Calculated properties

## PtSeTe in P3m1, +2% uniaxial strain along [1-100], other dimensions held
PBE+D3(BJ) results
density of states N(E) averaged over approximately EF ± 0.2 eV: 0.338 states/eV per atom
mean Fermi speed: 5.321 10⁵ m/s
E_strain: 4.502 meV/atom
uniaxial stress (tension positive): 3.316 GPa

## Pb4S2SeTe in No. 10
GGA-PBE results
bulk modulus K: 47 GPa

## Al4P3N in No. 215
SevenNet-l3i5 (machine-learned potential) results
empirical-model Hv: 5.418 GPa
longitudinal sound speed in the polycrystalline material: 7.782 km/s
isotropic aggregate VS: 3.774 km/s
Debye temperature ΘD from the average sound velocity: 484.5 K

## Zn5Mg3S8 in No. 6
r2SCAN meta-GGA results
lattice constant a: 6.727 Å
cell parameter along the b axis: 3.876 Å
unit-cell edge length c: 12.68 Å
theoretical density: 3.297 g cm⁻³
nearest-neighbor distance averaged over all atoms: 2.352 Å
angle β between the conventional lattice vectors a and c: 90.00 °

## MoWGe2Si2 in No. 38, +1% biaxial strain in the (001) plane
GGA-PBE results
remark: doubtful
density of states N(E) averaged over approximately EF ± 0.2 eV: 0.148 states/eV per atom

## MoP in P-6m2, at 4.5 GPa
SevenNet-0 (machine-learned potential) results
volume: 14.3 Å3/atom
observed: MoP (P-6m2) at ambient pressure: volume 14.35 Å³/atom (diffraction)

## Al3ScN4 in No. 8
GGA-PBE results
me*: 0.32 m_0

## W3Ta2C2N3 in No. 6
DFT-LDA results
formation enthalpy: -0.84 eV atom⁻¹

## Bi3Ga2In in No. 119, +3% biaxial strain in the (001) plane
PET-OMAD-S (machine-learned potential) results
E_strain: 7.779 meV/atom
mean biaxial stress (tension positive): 1.210 GPa

## B2 cesium bromide, -2.4% biaxial strain in the (110) plane
HSE06@PBE results
calculated band gap Eg: 5.80 eV
observed: unstrained CsBr (Pm-3m): band gap 7.3 eV

## AgAl4 in P-6m2
GGA-PBEsol results
lattice constant a: 2.886 Å
unit-cell edge length c: 22.69 Å
theoretical density: 4.379 g cm⁻³
nearest-neighbor distance averaged over all atoms: 2.809 Å
smallest first-neighbour distance of silver: 2.778 Å
maximum distance from Ag to its first-shell neighbors: 2.886 Å

## MgHgSe2 in No. 156, P3m1 order with 25% unlike pairs
r2SCAN meta-GGA results
formation enthalpy: -0.84 eV atom⁻¹

## PdTe2 in P-3m1, at 6 GPa
GGA-PBE results
density of states N(E) averaged over approximately EF ± 0.2 eV: 0.504 states/eV per atom

## zincblende cadmium sulphide in No. 216, +1.5% uniaxial strain along [001]
PW91 results
volume: 26.1 Å3/atom
observed: unstrained CdS (F-43m): volume 24.81 Å³/atom (diffraction)

## In2KCP in No. 99, -1.5% biaxial strain in the (110) plane
r2SCAN meta-GGA results
volume: 24.9 Å3/atom

## V2NbHfO8 in No. 12, spins ferromagnetic
MS2 results
maximum spin magnetic moment on a single atom: 1.465 Bohr magnetons